Simulation summary

crystal & space group & system & theory & remark & result & expt. \\
\hline
GeSi2O6 & C222, No. 21 & under uniaxial strain of +1% in the [010] direction & rigid-ion Morse (force field) & - & strain-induced change in total energy 0.494 meV per atom; σ (uniaxial, tension positive) 1.072 GPa & - \\
CoNiCu & I4mm & - & DFT-LDA & - & calculated band gap 0.00 eV & - \\
ordered Sc0.75Al0.25N & R-3m, No. 166 & - & PBE0 & - & calculated lowest direct band-gap energy E_dir 3.374 eV & - \\
ordered CoSi0.25Ge0.75 & R3, No. 146 & - & GGA-PBE & - & volume 12.1 Å3/atom & - \\
lanthanum ruthenium aluminum oxide La2RuAlO6 & P4/mmm, No. 123 & - & GGA-PBEsol & - & net spin moment 0.00 μB per atom & - \\
lead strontium zirconium oxide PbSrZr2O6 & P4/mmm, No. 123 & using the BaSrZr2O6 cell parameters & r2SCAN meta-GGA & doubtful & m_e* 0.82 m_0 & - \\
CoPdNi2Si2Ge2 & Pm & on the lattice of PtPdNi2Si2Ge2 & DFT-LDA & - & mean density of states in a window of roughly ±0.2 eV centred on E_F 0.333 states/eV per atom & - \\
ordered W0.5Mo0.5SeTe & P-6m2, No. 187 & +1% equibiaxial strain in (0001) & rev-vdW-DF2 & doubtful & hole effective mass m_h* harmonically averaged over directions 1.050 m_0 & - \\
Fe4Co4CN & P4/mmm & - & HSE06 hybrid DFT & - & calculated band gap 0.00 eV & - \\
matlockite (PbFCl) & P4/nmm & - & PBE0 & - & calculated band gap 5.26 eV & optical gap = 4.59 eV (single crystal, transmission edge) \\
MgBi & P-6m2 & -2% biaxial strain in the (0001) plane & r2SCAN meta-GGA & doubtful: it relaxed to a cell whose proportions differ from the given one's by over 8%; without LO-TO splitting & ω_max(Γ) 198 cm-1 & - \\
HgZnS2 & P-3m1 & - & PET-OMAD-S+D3(BJ) (machine-learned potential) & without LO-TO splitting & ω_max(Γ) 283 cm-1 & - \\